Task: estimate the PBEsol+SOC result for NiAs-type RhBi (space group P6_3/mmc, hexagonal).
Answer: ρa(300 K) 28 micro-ohm cm and resistivity parallel to c at 300 K 43 micro-ohm cm

Q: What does PBEsol give for CaBe2Ge2-type GdIr2Si2?
A: The ρa(300 K) is 35 micro-ohm cm and the resistivity parallel to c at 300 K is 120 micro-ohm cm.

Task: estimate the r2SCAN result for the yttrium nickel silicide YNiSi (space group Pnma, orthorhombic).
Answer: ρa(300 K) 65 micro-ohm cm, 300 K resistivity in the b direction 28 micro-ohm cm and resistivity parallel to c at 300 K 54 micro-ohm cm

Task: estimate the r2SCAN result for the Tb-Ni-Al compound TbNiAl2 (space group Cmcm, orthorhombic).
Answer: ρa(300 K) 14 micro-ohm cm, 300 K resistivity in the b direction 28 micro-ohm cm and resistivity parallel to c at 300 K 32 micro-ohm cm

Q: What does r2SCAN give for the lanthanum ruthenium phosphide LaRu2P2 (space group I4/mmm, tetragonal)?
A: The ρa(300 K) is 66 micro-ohm cm and the resistivity parallel to c at 300 K is 26 micro-ohm cm.
In the lab, LaRu2P2 (I4/mmm) shows a resistivity of 110 μΩ cm (in the basal plane, 300 K, as recorded in the Material Properties Open Database).

Task: estimate the r2SCAN result for the magnesium indium nitride Mg4In2N (space group I4_1/amd, tetragonal).
Answer: ρa(300 K) 8.3 micro-ohm cm and resistivity parallel to c at 300 K 67 micro-ohm cm

Q: What does r2SCAN give for the Y-Pd-In compound Y2Pd2In (space group P4/mbm, tetragonal)?
A: The ρa(300 K) is 44 micro-ohm cm and the resistivity parallel to c at 300 K is 31 micro-ohm cm.

Task: estimate the r2SCAN result for the Y-Cu-In compound YCuIn (space group P-62m, hexagonal).
Answer: ρa(300 K) 45 micro-ohm cm

Q: What does r2SCAN give for Sc4SbTe3 (space group I4/mmm)?
A: The ρa(300 K) is 32 micro-ohm cm and the resistivity parallel to c at 300 K is 70 micro-ohm cm.

Q: What does r2SCAN give for Nb2BN (space group Cmcm, orthorhombic)?
A: The ρa(300 K) is 16 micro-ohm cm, the 300 K resistivity in the b direction is 40 micro-ohm cm and the resistivity parallel to c at 300 K is 26 micro-ohm cm.

Q: What does r2SCAN give for SrPdGeN (space group P4/nmm, tetragonal)?
A: The ρa(300 K) is 28 micro-ohm cm and the resistivity parallel to c at 300 K is 63 micro-ohm cm.

Task: estimate the r2SCAN result for the strontium palladium gold arsenide Sr2PdAuAs2 (space group P-6m2, hexagonal).
Answer: ρa(300 K) 13 micro-ohm cm and resistivity parallel to c at 300 K 4600 micro-ohm cm